| Formula | Space group | System | Theory | Remark | Result | measured |
|---|---|---|---|---|---|---|
| Al$_2$AgRuTi$_2$ | P-6m2 | - | DFT (PBEsol) | - | volume per atom 15.2 Å^3/atom | - |
| Ga$_2$Y$_3$Mg | P4/mmm | - | PET-OMAD-S (machine-learned potential) | - | volume per atom 23.3 Å^3/atom | - |
| MoTaNb$_4$ | P-3m1 | - | MACE-MPA-0 (machine-learned potential) | without LO-TO splitting | maximum zone-center phonon frequency (no LO-TO splitting) 225 cm-1 | - |
| ZnSr$_2$PAs | Cmc2$_1$ | - | PET-OMat-S+D3(BJ) (machine-learned potential) | - | bulk modulus 48 GPa | - |
| 21R-silicon carbide | - | - | r²SCAN+rVV10 | - | volume per atom 10.3 Å^3/atom | SiC (P3m1): volume 10.34 Å³/atom (diffraction) |
| CoZn$_2$MnSe$_4$ | P-42m | - | HSE06 hybrid DFT | - | formation enthalpy -0.76 eV/atom | - |
| Rh3Pt | Pm-3m | - | r2SCAN meta-GGA | - | density 14.84 g cm⁻³; nearest-neighbor distance averaged over all atoms 2.711 Å; lattice parameter along the a axis 3.835 Å; d$_{min}$(Rh–any atom) 2.711 Å | - |
| wurtzite SiGe | P63mc | +3.6% shear strain between [11-20] and [0001] | HSE06 hybrid DFT | - | calculated band gap 0.85 eV | Si0.5Ge0.5 (alloy, amorphous): optical gap 1.43 eV (film, hydrogenated a-Si,Ge:H, about 50 at.% Ge, magnetron sputtered, Tauc plot) |
| LuBaO$_6$I | P312 | +3% biaxial strain parallel to (0001) | PBEsol+D3(BJ) | - | energy difference ΔE with respect to the unstrained lattice 17.93 meV per atom; mean in-plane stress σ$_∥$ (positive = tensile) 5.952 GPa | - |
| Zn$_4$TeS$_3$ | P6$_3$mc | - | r2SCAN meta-GGA | - | harmonic mean of the directional hole effective masses 0.413 mₑ; Γ-point frequency of the computational cell's topmost phonon branch 314.6 cm-1; excess enthalpy over a mechanical mixture of P63mc ZnS and P63mc ZnTe 38.81 meV per atom | - |
| CrAu3 | Pm-3m | - | SCAN | doubtful: it includes the strain energy of another functional's geometry | formation enthalpy -0.15 eV/atom | - |
| Ca$_6$GeO$_8$ | Fm-3m | - | r2SCAN meta-GGA | - | static ε$_r$ 11.6 | - |
| PtRu | P4/nmm | - | r2SCAN meta-GGA | - | volume per atom 14.4 Å^3/atom | - |
| B19 PdTi | Pmma | -1.2% biaxial strain parallel to (100) | BEEF-vdW | - | calculated band gap 0.00 eV | - |
| Ga$_5$ZnNb$_2$ | Cmmm | - | PET-MAD-S 1.6 (machine-learned potential) | - | formation enthalpy -0.32 eV/atom | - |
| LiInCaS$_3$ | C2/m | - | HSE06 hybrid DFT | - | calculated band gap 2.46 eV | - |
| NaCl-type lanthanum phosphide | - | - | r2SCAN meta-GGA | - | lattice parameter along the a axis 6.066 Å; density 5.055 g cm⁻³; nearest-neighbor distance averaged over all atoms 3.033 Å; mean interatomic distance between lanthanum and its 6 nearest neighbouring atoms 3.033 Å | a = 6.035 Å (B1), density 5.22 g/cm³ |
| Cd$_5$Hg$_3$S$_8$ | R3m | - | r2SCAN meta-GGA | - | harmonic mean of the directional hole effective masses 0.239 mₑ | - |
| InZrSc$_2$ | P4/mmm | - | TM | - | DOS near E$_F$ (about ±0.2 eV) 0.915 states/eV per atom; average Fermi velocity 2.952 10⁵ m/s | - |
| Y$_2$LiO$_3$H | Immm | - | r2SCAN meta-GGA | - | lowest zone-centre optic mode frequency (negative when imaginary) 116.4 cm-1 | - |
| Pt$_2$V | Cmcm | - | v2-sregTM | - | DOS near E$_F$ (about ±0.2 eV) 0.923 states/eV per atom | - |
| CrMgBa$_2$O$_6$ | Fm-3m | - | DFT (PBEsol) | - | density 6.061 g cm⁻³; nearest-neighbor distance averaged over all atoms 2.057 Å; lattice parameter along the a axis 7.883 Å; average of the 12 shortest interatomic distances from the Ba site 2.790 Å | - |
| BaSr3Ni4Si4 | I4mm | at 3 GPa | HSEsol+SOC | - | calculated band gap 0.00 eV | - |
| Rh6Cu3SnSi2 | Immm | - | rVV10 | - | DOS near E$_F$ (about ±0.4 eV) 0.478 states/eV per atom | - |
| Al$_2$Cu$_2$NiPtTi$_2$ | P-4m2 | - | r2SCAN meta-GGA | - | phonon-induced electrical resistivity parallel to the basal plane at 300 K 59.84 uOhm cm; phonon-limited resistivity along the c axis at 300 K 60.16 uOhm cm; electron-phonon coupling parameter 0.348; electron mean free path λ (300 K) 4.171 nm | - |
| Ga$_3$InTe$_3$S | P3m1 | -1% biaxial strain parallel to (0001) | PET-OMAD-S+D3(BJ) (machine-learned potential) | - | lowest zone-centre optic mode frequency (negative when imaginary) 23.38 cm-1 | - |
| MgCrO$_4$ (magnesium chromate) | I4$_1$/amd | - | mBEEF | - | CBM effective mass 1.65 mₑ | - |
| AlWS$_3$O | P-1 | - | r2SCAN meta-GGA | - | DOS near E$_F$ (about ±0.4 eV) 0.324 states/eV per atom; G$_{VRH}$ 45.44 GPa; E$_{VRH}$ 108.8 GPa; Γ-point frequency of the computational cell's topmost phonon branch 724.3 cm-1; Poisson's ratio (Voigt–Reuss–Hill average) 0.198; longitudinal acoustic velocity (polycrystalline average) 4.911 km s⁻¹ | - |
| VHfCS | P-6m2 | - | PBEsol+SOC | doubtful: it includes the strain energy of another functional's geometry | formation enthalpy -1.09 eV/atom | - |
| ZnMg$_3$O$_4$ | I-42m | - | DFT (PBEsol) | without LO-TO splitting | maximum zone-center phonon frequency (no LO-TO splitting) 544 cm-1 | - |
| Si4GeC3 | P-43m | +1.6% biaxial strain in the (001) plane | rMS-RPBEl | - | DOS near E$_F$ (about ±0.2 eV) 0.136 states/eV per atom; energy difference ΔE with respect to the unstrained lattice 5.727 meV per atom; mean in-plane stress σ$_∥$ (positive = tensile) 4.576 GPa | - |
| full-Heusler AlFeCo$_2$ | - | under uniaxial strain of -1.2% in the [001] direction | DFT-LDA | - | calculated band gap 0.00 eV | - |